Calculated properties

1. MoSeTe in P-3m1, freestanding sheet, 1 layer thick: RPBE (remark: doubtful) ionization potential 5.34 eV
2. MgZnO2 in R-3m, (10-10) surface, 5.2 Å film: PBEsol+D3 ionization potential 3.89 eV
3. HfNF(100) slab in Pmn21, slab thickness = 6.6 Å: PBE ionization potential 4.87 eV
4. strontium sulphide (SrS), (110) thin film, roughly 8 Å in thickness, outermost Sr sites occupied by Ba: PBE ionization potential 3.53 eV
5. HfTiO4 in P-421m, (100) surface, 4.7 Å film: LDA ionization potential 8.09 eV
6. CdZn2Se3 in P3m1, (11-20) surface, 6.2 Å film: HSE06@PBE ionization potential 6.36 eV
7. BN in Fmm2, sheet, 2 layers: HSE06@PBE ionization potential 6.56 eV
8. ordered In0.5Ga0.5Sb(11-20) slab in P3m1, slab thickness = 8.9 Å: PBEsol ionization potential 4.79 eV
9. Ga3SbAs2 in P3m1, (11-20) surface, 8.4 Å film: PBE ionization potential 4.81 eV
10. ordered Ga0.5Al0.5P(11-20) slab in P3m1, slab thickness = 9.6 Å: PBE+D3(BJ) ionization potential 5.64 eV
11. HfTe2 in Fd-3m, (001) surface, 8.4 Å film: PBEsol ionization potential 5.04 eV
12. Al2SeS in R3m, sheet, 1 layer: PBE+D3(BJ) ionization potential 6.01 eV
13. calcium hydride fluoride (CaHF) in F-43m, (110) slab, slab thickness = 9.7 Å: HSE06@PBE ionization potential 5.65 eV
14. In3Al2As2Sb3 in R3m, (11-20) surface, 8.9 Å film: revPBE+D3(BJ) ionization potential 4.65 eV
15. In2Ga2AlAs5 in Cm, (010) surface, 8.2 Å film: PW91 ionization potential 4.97 eV
16. titanium(IV) sulfide (TiS2), freestanding sheet: PBE ionization potential 5.71 eV
17. W2Se3Te in Pmn21, sheet, 1 layer: rev-vdW-DF2 (remark: doubtful) ionization potential 4.98 eV
18. ordered Sn0.2Ge0.8Se0.2Te0.8(11-20) slab in R3m, slab thickness = 6.3 Å: LDA ionization potential 5.21 eV
19. karrooite (MgTi2O5) in Cmcm, (001) surface, 15.2 Å film: PBE ionization potential 6.11 eV
20. magnesium iodide (MgI2), Te incorporated on the I sublattice (Te_I) in a sheet, 1 in every 24 substituted: HSE06 ionization potential 6.56 eV
21. hexagonal cadmium telluride(10-10) slab, slab thickness = 12.1 Å: r2SCAN ionization potential 5.54 eV [experiment: CdTe (F-43m): ionisation energy = 5.78 eV]
22. ZnPS3 in C2/m, freestanding sheet, 2-layer: rev-vdW-DF2 ionization potential 5.95 eV
23. Al3PAs2(010) slab in Cc, slab thickness = 11.9 Å: revPBE ionization potential 5.36 eV
24. orthorhombic germanium monoselenide, freestanding sheet, 3-layer: LDA ionization potential 4.74 eV [experiment: GeSe (orthorhombic (GeS-type, Pnma)): ionisation energy = 5.47 eV (photoemission)]